DFT results

HSE06+D3 gives C10H10O2S2 in C2/c (under biaxial strain of +0.75% in the (010) plane) an electron band mass of 2.52 m0.
HSEsol gives Mg2Pd5Ag3Au2 in Cm (external pressure of 7.5 GPa) a DOS near EF (about ±0.4 eV) of 0.246 states/eV per atom.
r2SCAN+D3(BJ) predicts that CH2As4 in P1 (remark: doubtful) has an electron band mass of 0.35 m0.
WC predicts that La2Ni2SnSiC2 in P4mm has a heat of formation of -0.27 eV/atom.
PET-OMat-S (machine-learned potential) predicts that MnIrCoPb in F-43m has a compression modulus of 143 GPa.
WC gives Li2Ta2Se3S in P3m1 an electron band mass of 0.44 m0.
DFT (r2SCAN) predicts that MgIn2SiN4 in I-42m has a theoretical density of 5.420 g cm⁻³, a nearest-neighbor distance averaged over all atoms of 1.905 Å, a lattice constant a of 4.785 Å, a unit-cell parameter c of 9.044 Å and an avg. NN distance at the Si site (4 neighbors) of 1.764 Å.
DFT-PBEsol predicts that CuHg2AlSe4 in Cm has a V/N of 24.9 Å³ per atom.
DFT (LDA) gives Ti8Ru3Cu5 in P4mm a DOS near EF (about ±0.4 eV) of 1.027 states/eV per atom.
DFT (r2SCAN) gives Ba3SiF2 in Immm (remark: doubtful) a unit-cell parameter c of 12.30 Å.
DFT-PBEsol predicts that BaIrGeO6 in P312 ((0001)-plane biaxial strain: +2%, cell clamped out of plane) (remark: doubtful) has a strain energy of 10.10 meV/atom and an average of the two in-plane principal stresses (tension taken as positive) of 5.808 GPa.
PET-OMat-S (machine-learned potential) predicts that Hf3Ti3Ni4Zn2 in I4/mmm (I4/mmm atomic arrangement with 100% mixed pairs) has a heat of formation of -0.31 eV/atom.
HISS gives Ca2Ag8BiSb in P-4m2 a computed energy gap of 0.00 eV.
DFT (LDA) gives NiPS3 in C2/m (+2% uniaxial deformation along [100]) (remark: doubtful: the gap is so narrow that the bands may be inverted) a hole conductivity effective mass (directional harmonic mean) of 0.692 m0.
HSE12 gives DyLuNi2Ga4 in Amm2 (remark: not the ground state) a computed energy gap of 0.00 eV.
PET-OMAD-S (machine-learned potential) gives CsAuO in I4/mmm a V/N of 25.9 Å³ per atom. Experiment gives it a volume of 26.54 Å³/atom (diffraction).
DFT-PBEsol gives Co4CuSe8 in F-43m (under biaxial strain of +1% in the (111) plane) a V/N of 18.1 Å³ per atom.
DFT-PBEsol predicts that Pu2O2Se in P-3m1 has a V/N of 17.4 Å³ per atom.
r2SCAN+rVV10 gives Ga4Se4TeS in C2/m a DOS near EF (about ±0.2 eV) of 0.130 states/eV per atom.
PET-OMAD-S (machine-learned potential) gives Sr4In4AsP3 in Pm a V/N of 27.3 Å³ per atom.
PET-OMat-S (machine-learned potential) predicts that BaNiSi in P213 has a heat of formation of -0.40 eV/atom.
r2SCAN+rVV10 predicts that Pb4ZnS4Se in R3m (remark: doubtful: it includes the strain energy of another functional's geometry) has a heat of formation of -0.53 eV/atom.
r2SCAN+SOC predicts that Ti in Im-3m has a computed energy gap of 0.00 eV. When Ti (Im-3m) is measured, the band gap is 0 eV (β (bcc), metallic, no gap).
mTASK predicts that Cd5Mg2Te7 in R3m (-2.4% uniaxial deformation along [0001]) has a computed energy gap of 2.40 eV.